First-principles data

HfSiCSn (P3m1), on the lattice of GeSiCSn / r2SCAN / wavenumber of the lowest-lying optical phonon at the Brillouin zone centre (negative if imaginary) 94.58 cm^-1
In5GaAsPSb4 (No. 8), -0.5% uniaxial deformation along [100] / r2SCAN (remark: without LO-TO splitting) / top zone-centre optical mode 295 cm^-1
In2GaAlP4 (No. 6), -1% uniaxial deformation along [010] / GFN1-xTB (tight binding) / E(ε) − E(0) 0.633 meV atom⁻¹ / uniaxial stress σ (positive in tension) -0.869 GPa
AgSnGaF6 (P3), +3% biaxial strain in the (0001) plane, other dimensions held / RS-DDH / calculated lowest direct band-gap energy E_dir 6.607 eV
MgCd4S2Se3 (R3m), -1.5% uniaxial strain along [0001] / r2SCAN+rVV10 / calculated lowest direct band-gap energy E_dir 1.368 eV
Hf2Se3Te (No. 156) / r2SCAN / calculated band gap 0.00 eV
Cd4SSe2Te (Cmmm) / SevenNet-l3i5 (machine-learned potential) / G_VRH 23.55 GPa / Hill-averaged Young's modulus 62.41 GPa / Poisson's ratio (Voigt–Reuss–Hill average) 0.325 / polycrystalline P-wave velocity 3.711 km s⁻¹ / polycrystalline transverse sound velocity 1.890 km s⁻¹ / elastic-constant Debye temperature T_D 218.1 K
Co2PtNi2 (No. 12) / PBEsol+SOC / calculated band gap 0.00 eV
Sc2InN3 (P-3m1), +0.5% uniaxial strain along [0001] / PET-OMat-S (machine-learned potential) / mean atomic volume 12.1 Å³ per atom
GdCuO2 (No. 194), under 4.5 GPa / HSE06 (remark: without LO-TO splitting) / top zone-centre optical mode 753 cm^-1
PbGeAs2 (I-42d) / PBEsol / crystal density 7.053 g cm⁻³ / nearest-neighbor distance averaged over all atoms 2.570 angstrom / lattice parameter a 7.041 angstrom / c-axis length 8.161 angstrom / average of the 4 shortest interatomic distances from the Pb site 2.991 angstrom
BaVAsO6 (No. 149) / r2SCAN+D3(BJ) (remark: without LO-TO splitting) / top zone-centre optical mode 740 cm^-1
BaPdO3 (P63mc) / HSEsol+SOC / calculated band gap 3.27 eV
ScCoFeGe2 (I-4m2), -0.75% biaxial strain in the (001) plane / LDA / calculated band gap 0.00 eV
CaGeF6 (No. 166) / r2SCAN (remark: without LO-TO splitting) / top zone-centre optical mode 658 cm^-1
Ag2Sc2SeSTe2 (No. 1), constrained to the Ag2In2SeSTe2 lattice / HSE06 / nearest-neighbor distance averaged over all atoms 2.588 angstrom / average of the 4 shortest interatomic distances from the Sc site 2.654 angstrom
NbAuAl2 (No. 123) / PET-OMat-S (machine-learned potential) / C44 72.85 GPa / Poisson's ratio (Voigt–Reuss–Hill average) 0.296 / polycrystalline P-wave velocity 5.097 km s⁻¹ / polycrystalline transverse sound velocity 2.744 km s⁻¹ / elastic-constant Debye temperature T_D 359.0 K
cubic BaZrO3 (Pm-3m) / optB88-vdW / mean atomic volume 15.2 Å³ per atom [lab value: volume 14.73 Å³/atom (diffraction)]
Ta2Nb2AsN3 (No. 25), (001) in-plane biaxial strain of +1.6% / r2SCAN / wavenumber of the lowest-lying optical phonon at the Brillouin zone centre (negative if imaginary) 84.52 cm^-1
Si3Sn (C2/m) / PBEsol / first-shell ⟨d⟩ at the Sn site 2.523 angstrom
Cd2SSe (I41/amd), -1.5% biaxial strain in the (001) plane / HSE06 / mean atomic volume 21.3 Å³ per atom
15R-SiC, (11-20) in-plane biaxial strain of +0.8% / HSE06 / lattice parameter a 3.090 angstrom / c-axis length 38.01 angstrom / crystal density 3.195 g cm⁻³ / nearest-neighbor distance averaged over all atoms 1.887 angstrom / shortest Si nearest-neighbour distance 1.886 angstrom / largest Si–ligand distance in the first coordination shell 1.904 angstrom [lab value: unstrained SiC (15-layer polytype, R3m): a = 3.08, c = 37.7 Å; unstrained SiC (15R, R3m): density 3.21 g/cm³]
YLuZr (No. 156) / SevenNet-l3i5 (machine-learned potential) (remark: without LO-TO splitting) / top zone-centre optical mode 160 cm^-1
WMoIrRu (Pmmm) / TM / formation energy per atom -0.13 eV atom⁻¹
CsCl-type PdLi (No. 221) / AM05 (remark: without LO-TO splitting) / top zone-centre optical mode 396 cm^-1
Sc2S (P-3m1) / revTPSS / mean atomic volume 20.6 Å³ per atom
B1 InSe / OFR2 / formation energy per atom -0.51 eV atom⁻¹ [lab value: InSe (phase not stated): formation enthalpy -28 kcal/mol (298 K)]
V5Fe (No. 123), constrained to the Ta5Fe lattice / PBEsol+DMFT / largest long-lived d-shell local moment in the paramagnetic state 1.139 Bohr magnetons / largest instantaneous d-electron local moment 2.205 Bohr magnetons / mass enhancement factor 1.943
NbAuLi (No. 67) / SevenNet-0 (machine-learned potential) (remark: doubtful: it relaxed to a cell whose proportions differ from the given one's by over 8%) / C44 36.16 GPa / Poisson's ratio (Voigt–Reuss–Hill average) 0.413
Cu2MgSiS2Te2 (Fmm2) / PBEsol / B_0 63 GPa
YPdGa2Al4 (No. 123) / LDA / formation energy per atom -0.57 eV atom⁻¹
Hf2PtAl3 (Cmmm) / HSE06 / elastic-constant Debye temperature T_D 363.3 K